Computed values

With Vashishta (force field), we obtain for wurtzite InP (P63mc) (uniaxial ε_[0001] = +4.5%, ε_⊥ = 0) a min. optical phonon freq. at Γ (imag. as negative) of 64.62 cm⁻¹.
Calculations on LaYBr3Cl3 (P-6) with DFT (PBE) yield a calculated electronic band gap of 3.4 eV.
With DFT (PBE), we obtain for a sheet of GaI3 (with the lattice vectors of InI3) (remark: without LO-TO splitting) a highest optical phonon frequency at Γ of 189 cm⁻¹.
Calculations on LaAlTa2S8 (C2) with DFT (PBE) yield a calculated E_g (direct) of 1.013 eV.
Calculations on IrCo3 (Pm-3m) with DFT (PBE) yield a density of electronic states g(E) within roughly 0.2 eV on either side of the Fermi level of 1.498 states/eV per atom, an average v_F of 2.730 10⁵ m/s, a spin polarization near the Fermi level of -33.68 % and a max. atomic spin moment m_s of 1.577 μ_B.
Calculations on AlB4Sb5 (R3m) with DFT (PBE) yield a density of electronic states g(E) within roughly 0.2 eV on either side of the Fermi level of 0.115 states/eV per atom.
With DFT (PBE), we obtain for Co3Cu2 (C2/m) (-0.8% biaxial strain parallel to (100)) a magnetic moment of 1.0 Bohr magnetons per atom.
Calculations on Sc2BiAlO6 (R3) (+6.75% [11-20]/[0001] shear strain) with DFT (PBE) yield a m_h* (harmonic average over directions) of 2.308 m0, a strain energy of 11.51 meV atom⁻¹ and a shear stress τ of 4.412 GPa.
Calculations on HfW2TiO8 (Cmmm) (-0.5% uniaxial strain along [001]) with DFT (PBE) yield a density of electronic states g(E) within roughly 0.4 eV on either side of the Fermi level of 0.418 states/eV per atom, a strain energy of 0.299 meV atom⁻¹ and a tension-positive uniaxial stress of -1.514 GPa.
Calculations on ZnI2O6 (P21) (+1.5% biaxial strain parallel to (001)) with PBE0@PBE yield a calculated electronic band gap of 5.5 eV. Experimentally, unstrained ZnI2O6 (P21) has a band gap of 3.9 eV (powder, optical absorption edge).
With PET-OMAD-S (machine-learned potential), we obtain for AuIn2Sb2 (P-1) (-0.75% biaxial strain parallel to (001)) a volume per atom of 24 A^3/atom.
With PET-OMat-S (machine-learned potential), we obtain for FeCo3 (Pm-3m) a volume per atom of 11 A^3/atom.
Calculations on AgAuPb4 (I422) with DFT-LDA yield a density of electronic states g(E) within roughly 0.2 eV on either side of the Fermi level of 0.383 states/eV per atom.
With DFT (PBEsol), we obtain for FePd (R-3m) a magnetic moment of 1.6 Bohr magnetons per atom. In experiments on Fe0.5Pd0.5 (alloy, Fm-3m), the saturation moment per atom is 1.604 μB.
Calculations on TiNbAlC (P-6m2) with PET-OMAD-S (machine-learned potential) yield a min. optical phonon freq. at Γ (imag. as negative) of 84.60 cm⁻¹.
With PW91, we obtain for WC-type TaC (P-6m2) a density of electronic states g(E) within roughly 0.2 eV on either side of the Fermi level of 0.805 states/eV per atom and an average v_F of 3.751 10⁵ m/s.